Calculated properties

LDA gives a free-standing 2D crystal of ordered InSe0.5S0.5 (space group Cm) (N = 2 layers) (remark: doubtful) a CBM depth below vacuum of 4.8 eV. LDA gives the (001) surface of HfZrO4 (space group P21/c) (10.8 Å film) a CBM depth below vacuum of 3.5 eV. HSE06@PBE predicts that a free-standing 2D crystal of Ga2Te2ClI (space group P2/m) (1 monolayer) (remark: doubtful) has a CBM depth below vacuum of 4.1 eV. PBE gives a (11-20)-oriented surface of silver copper iodide (AgCuI2) (space group P3m1) (d_slab = 6.5 Å) a CBM depth below vacuum of 3.2 eV. r²SCAN predicts that a (100)-oriented surface of In3NAs2 (space group I-4m2) (d_slab = 4.1 Å) has a CBM depth below vacuum of 4.3 eV. HSE06@PBE predicts that a sheet of SnGeS2Se2 (space group Pm) (1 layer) (remark: doubtful) has a CBM depth below vacuum of 5.6 eV. PBE gives a sheet of PtSTe (remark: doubtful) a CBM depth below vacuum of 5.4 eV. PBE gives a (110) thin film of strontium calcium fluoride (SrCa2F6) (slab thickness ca. 10 Å, Miller indices {111} referred to the underlying cubic lattice) a CBM depth below vacuum of 1.4 eV. PBE gives a free-standing 2D crystal of Sc2Ge2S5 (space group P-3m1) (1 monolayer) a CBM depth below vacuum of 5.0 eV. PBE gives V_Se (q = 0) in a sheet of WSeTe (simulation box of 36 atoms) a CBM depth below vacuum of 3.7 eV. LDA predicts that a (010)-oriented surface of gold(III) oxide (space group Fdd2) (d_slab = 12.8 Å) has a CBM depth below vacuum of 6.7 eV. HSE06 gives a (11-20)-oriented surface of ordered In0.5Ga0.5Sb (space group P3m1) (d_slab = 4.5 Å) a CBM depth below vacuum of 3.6 eV. PBE gives a (111)-oriented surface of cubic lead fluoride (d_slab = 3.5 Å) a CBM depth below vacuum of 3.3 eV. PBEsol gives the (11-20) surface of CaCdGeP2 (space group P63mc) (4.0 Å film) a CBM depth below vacuum of 3.9 eV. PBE predicts that a (0001)-oriented surface of hexagonal lanthanum oxide (d_slab = 12.1 Å) has a CBM depth below vacuum of 1.5 eV. Experimentally, La2O3 (P-3m1) has an electron affinity of 1.9 eV. WC gives a (110)-oriented surface of sodium chloride (d_slab = 7.9 Å) a CBM depth below vacuum of 2.0 eV. As measured, NaCl (Fm-3m) has an electron affinity of 0.8 eV (published photoelectric threshold minus luminescence-excitation gap). r²SCAN predicts that a (100)-oriented surface of Si2CN4 (space group Aea2) (d_slab = 13.8 Å) has a CBM depth below vacuum of 2.6 eV. PBE predicts that a (010)-oriented surface of Al3Ga2As3Sb2 (space group Cm) (d_slab = 8.4 Å) has a CBM depth below vacuum of 4.0 eV. LDA predicts that a sheet of Sn3SSe3Te2 (remark: doubtful) has a CBM depth below vacuum of 5.6 eV. PBE+D3 predicts that a free-standing 2D crystal of calcium cadmium chloride (CaCdCl4) (space group C2/m) (1 monolayer) has a CBM depth below vacuum of 3.7 eV. HSEsol gives a (110)-oriented surface of B1 lead sulfide (d_slab = 12.5 Å) a CBM depth below vacuum of 3.4 eV. In the lab, PbS (Fm-3m) shows an electron affinity of 4.6 eV (300 K). PBE gives a (010)-oriented surface of lead tin sulfide (Pb2SnS3) (space group P21/m) (d_slab = 8.4 Å) a CBM depth below vacuum of 3.2 eV. r²SCAN predicts that a (010)-oriented surface of gallium aluminum arsenide (Ga2AlAs3) (space group Imm2) (d_slab = 18.1 Å) has a CBM depth below vacuum of 4.2 eV. LDA gives a free-standing 2D crystal of MoSTe (space group R3m) (1 monolayer) (remark: doubtful) a CBM depth below vacuum of 3.6 eV. PBE+D3 gives the (11-20) surface of InAlO3 (space group R3c) (5.2 Å film) a CBM depth below vacuum of 5.0 eV. PBEsol+D3 gives a (11-20)-oriented surface of Cd2MgSeTe2 (space group P3m1) (d_slab = 4.5 Å) a CBM depth below vacuum of 3.2 eV. HSE06@PBE gives a free-standing 2D crystal of CdI2-type tin diselenide (N = 4 layers) a CBM depth below vacuum of 5.2 eV. In experiments on SnSe2 (P-3m1), the electron affinity is 5.18 eV (n-type). PBEsol+D3 gives a free-standing 2D crystal of Sn3SSe5 (space group Cm) (1 monolayer) (remark: doubtful) a CBM depth below vacuum of 5.0 eV. HSE06@PBE gives a (11-20)-oriented surface of RbO3Cl (space group R3m) (d_slab = 6.1 Å) a CBM depth below vacuum of 0.9 eV. PBE0@PBE predicts that a (100)-oriented surface of LaSi2NbO8 (space group I-4m2) (d_slab = 7.0 Å) has a CBM depth below vacuum of 3.6 eV. HSE06 predicts that a (100)-oriented surface of ordered Sn0.5Ge0.5O2 (space group Cmmm) (d_slab = 9.7 Å) has a CBM depth below vacuum of 6.8 eV. PBE predicts that a (100)-oriented surface of polar orthorhombic zirconia (d_slab = 10.5 Å) has a CBM depth below vacuum of 3.9 eV. In experiments on ZrO2 (phase not stated), the electron affinity is 2.4 eV.